Simulation summary

r2SCAN+rVV10 run on orthorhombic AlSbTe (space group #62) finished: bulk modulus = 27 GPa
HSE06 run on corundum-type Mg4Nb2O9 finished: average volume per atom = 10.7 A^3/atom [measured: volume = 10.79 Å³/atom (diffraction)]
r2SCAN run on monoclinic WGeAs (001) (space group #12) finished: work function φ = 5.14 eV
r2SCAN run on Gd3Ga5O12 garnet finished: average volume per atom = 11.8 A^3/atom [measured: volume = 11.87 Å³/atom (diffraction)]